{"compound": "L10 PtMn", "system": "+2.25% biaxial strain in the (110) plane", "method": "optB88-vdW", "computed VBM–CBM gap [eV]": 0.00, "expt.": "unstrained PtMn (P4/mmm): band gap 0 eV (metallic, no gap)"}